When WPtAu (space group P4/nmm) is calculated with PBEsol, the volume is 15.9 Å³/atom.
When triclinic Al3Ga2InSb4P2 (space group P1) is calculated with PBEsol, the volume is 26.5 Å³/atom.
We ran PBEsol on rhombohedral AgPt3Ca4 (space group R-3m) and found that its volume is 21.0 Å³/atom.
When K2NiCl5 (space group I4mm) is calculated with r2SCAN, the volume is 27.4 Å³/atom.
As measured, Gd2CuO4 (I4/mmm) has a volume of 12.75 Å³/atom (diffraction). When tetragonal gadolinium cuprate (Gd2CuO4) (space group I4/mmm) is calculated with MACE-MPA-0 (machine-learned potential), the volume is 13.0 Å³/atom.
We ran BEEF-vdW on rhombohedral ZrBrCl (space group R3m) and found that its volume is 24.9 Å³/atom.
We ran HSE06 on LiCd3Ti4Al4Ga4 (space group Fmm2) and found that its volume is 16.4 Å³/atom.
When Ir2Ni3 (space group R-3m) is calculated with r2SCAN, the volume is 12.4 Å³/atom.
We ran r2SCAN on tetragonal GaInAsSb (space group P4mm) and found that its volume is 26.0 Å³/atom.
When Sc4PAsBi2 (space group Imma) is calculated with PET-OMat-S (machine-learned potential), the volume is 23.4 Å³/atom.
When Sc2InAlN4 (space group P4mm) is calculated with r2SCAN+D3(BJ), the volume is 10.9 Å³/atom.
We ran SevenNet-0 (machine-learned potential) on Heusler GaMnCo2 (space group Fm-3m) and found that its volume is 11.7 Å³/atom.